Computed values

## Ge1 S1 Se1 in No. 46
PBEsol+D3 results
cell volume per atom: 25.9 Å3/atom

## Pb2 Sn1 Te4 Zn1 in No. 123, at 1 GPa
SOGGA results
cell volume per atom: 29.3 Å3/atom

## ordered In₀.₂₅Ga₀.₇₅S in No. 160
rev-vdW-DF2 results
cell volume per atom: 23.0 Å3/atom

## MnRu3 in Pmmn
DFT-r2SCAN results
cell volume per atom: 12.8 Å3/atom

## TiAl5TaFe2 in Cm
DFT-PBEsol results
cell volume per atom: 14.3 Å3/atom

## C8H4N2S2 in P21/c, at 1.5 GPa
rVV10 results
cell volume per atom: 10.7 Å3/atom
lab value: C8H4N2S2 (P21/c) at ambient pressure: volume = 11.69 Å³/atom (153 K, diffraction)

## ordered Cs₂Zn₀.₅Cd₀.₅SbH in No. 6, -1% uniaxial strain along [001]
DFT-PBEsol results
cell volume per atom: 35.7 Å3/atom

## ordered ZnSiP₀.₅SbAs₀.₅ in No. 5
DFT-HSE06 results
cell volume per atom: 23.7 Å3/atom

## C₆H₈I₄Hg₂N₂ in No. 2, at 4 GPa
r2SCAN+D4 results
cell volume per atom: 14.6 Å3/atom

## Gd1 Pd2 Si2 in No. 139, -1.5% uniaxial strain along [001]
HSE03 results
cell volume per atom: 17.2 Å3/atom

## YCu2AlGa in I4mm, at 20 GPa
DFT-r2SCAN results
cell volume per atom: 14.8 Å3/atom

## AuIn2 in Pnma, -3% biaxial strain in the (001) plane
DFT-PBEsol results
cell volume per atom: 21.4 Å3/atom
lab value: unstrained AuIn2 (Fm-3m): volume = 22.91 Å³/atom (diffraction)

## NbAu7 in Fm-3m
WC results
cell volume per atom: 17.2 Å3/atom

## Be1 Cd4 Se5 in No. 82
DFT-PBEsol results
cell volume per atom: 25.3 Å3/atom

## Bi4 Co1 P4 Rh3 in No. 1, -3% biaxial strain in the (100) plane
DFT-r2SCAN results
cell volume per atom: 18.4 Å3/atom

## ordered NaMg₀.₅Hg₀.₅F₃ in No. 146, R3 order with 100% unlike pairs
PET-MAD-S 1.6 (machine-learned potential) results
cell volume per atom: 13.3 Å3/atom

## Ca1 N2 Ti1 in No. 59
DFT-r2SCAN results
cell volume per atom: 13.4 Å3/atom
lab value: volume = 13.41 Å³/atom (293 K, diffraction)

## Co1 Ge2 Ni1 Si2 in No. 160
DFT-PBEsol results
cell volume per atom: 13.7 Å3/atom

## As2 S2 Se1 in No. 166, +0.75% biaxial strain in the (0001) plane
PET-MAD-S 1.6+D3(BJ) (machine-learned potential) results
cell volume per atom: 21.3 Å3/atom

## wurtzite InP
SevenNet-l3i5 (machine-learned potential) results
cell volume per atom: 26.5 Å3/atom
lab value: InP (F-43m): volume = 25.27 Å³/atom (diffraction)

## Al1 Cu1 Ir1 Ni1 in No. 47
optPBE-vdW results
cell volume per atom: 12.9 Å3/atom

## Ag1 Li5 Se4 in No. 12
DFT-PBEsol results
cell volume per atom: 21.8 Å3/atom

## Li2HgSiSSe3 in P1, P1 order with 67% unlike pairs
DFT-PBEsol results
cell volume per atom: 23.3 Å3/atom

## Ba2 O5 W1 in No. 62, +0.5% biaxial strain in the (001) plane
DFT-HSE06 results
cell volume per atom: 15.4 Å3/atom

## Cr1 Mo6 Ta1 in No. 65
DFT-PBEsol results
cell volume per atom: 15.1 Å3/atom

## L12 Mn3Ge in Pm-3m
r2SCAN+rVV10 results
cell volume per atom: 13.4 Å3/atom

## MgVN2 in P63/mmc
DFT-PBEsol results
cell volume per atom: 9.0 Å3/atom

## PbS in R3m
PET-OMat-S (machine-learned potential) results
cell volume per atom: 33.0 Å3/atom
lab value: PbS (Fm-3m): volume = 26.15 Å³/atom (diffraction)

## Au2 Sc2 Zn3 in No. 12
PET-OMAD-S (machine-learned potential) results
cell volume per atom: 17.2 Å3/atom

## alpha-cristobalite GeO₂, +1% uniaxial strain along [100]
PET-OMAD-S (machine-learned potential) results
cell volume per atom: 14.9 Å3/atom
lab value: unstrained GeO2 (P42/mnm): volume = 9.21 Å³/atom (diffraction)

## Ga4 Sb2 Sn1 Te1 in No. 42
Hartree-Fock results
cell volume per atom: 31.0 Å3/atom

## Mg1 S1 Se2 Zn2 in No. 44
MACE-MPA-0 (machine-learned potential) results
cell volume per atom: 23.6 Å3/atom